First-principles data

1. ZnSiO3 (zinc metasilicate) (space group C2/m): MACE-MPA-0 (machine-learned potential) K_0 166 GPa [lab value: ZnSiO3 (high-pressure P21/c clinopyroxene): bulk modulus = 68 GPa (K0 of high-pressure phase)]
2. Al2PAs (space group Cm): GFN1-xTB (tight binding) Voigt–Reuss–Hill shear modulus 33.54 GPa, Hill Young's modulus E_H 86.53 GPa, Hill-averaged Poisson ratio 0.290, theoretical Vickers hardness (H_v, empirical model) 5.064 GPa
3. CuAu-type NaBi, neutral Na-on-Bi antisite, Bi-rich limit, 32-atom supercell: MACE-MPA-0 (machine-learned potential) ΔE_f 0.87 eV
4. ordered Hf0.5Zr0.5Si (space group Pmn2_1), (100) surface plane, film thickness 5.6 Å: PBEsol work function 3.84 eV
5. GeC2O6 (space group C222): MACE-MPA-0+D3(BJ) (machine-learned potential) maximum zone-centre phonon frequency ω_max of the modelled cell 1139 cm⁻¹
6. SnPtS3Se (space group Ima2), neutral Se-on-S antisite (next to 2 Pt and 1 Sn), 24 atoms/cell: PBE0@PBE calculated largest E_g near the Fermi energy 1.837 eV, calculated occupied-unoccupied gap 1.837 eV
7. TiCoPtAl (space group Pmmm): PET-OMat-S (machine-learned potential) (remark: doubtful: it relaxed to a cell whose proportions differ from the given one's by over 8%) Voigt–Reuss–Hill shear modulus 66.61 GPa, Hill Young's modulus E_H 177.0 GPa, Hill-averaged Poisson ratio 0.329
8. ZnTe (zinc telluride), slab cut parallel to the (10-10) plane, thickness ≈ 7 Å: HSE06 ionization potential 5.69 eV
9. ordered W0.5Mo0.5SSe (space group P3m1), substitutional I on the Se site (site 1 of 4), sublattice concentration 1/12: PBE+D3(BJ) (remark: doubtful) total spin moment m_s of the cell 0.249 μ_B, largest atomic spin magnetic moment 0.053 μ_B
10. CuIn2O4 (space group Fd-3m), neutral O self-interstitial, 28-site supercell, all Δμ = 0 relative to the elemental phases: MACE-MPA-0 (machine-learned potential) ΔE_f 1.42 eV
11. L1₁-ordered PtCu, (10-10) surface plane, film thickness 6.3 Å: PBE work function 5.17 eV
12. fcc cobalt metal, (110) surface plane, film thickness 15.0 Å: PBE magnetic moment 1.70 μB/atom
13. Td-tungsten(IV) selenide: PBE+D3(BJ) volume 20.4 Å3/atom [lab value: WSe2 (P63/mmc): volume = 20.26 Å³/atom (diffraction)]
14. α-thorium disilicide, substitutional La on the Th site, La doping level: 10%: PBEsol N(E) within ~0.4 eV of E_F 0.666 states/eV per atom
15. Fe2CoNi (space group P4/mmm): MACE-MPA-0 (machine-learned potential) enthalpy of formation 0.01 eV atom⁻¹
16. ordered Zr0.5Ti0.5O2 (space group Pmma), (100) surface plane, film thickness 7.8 Å: PBEsol CBM depth below vacuum 4.27 eV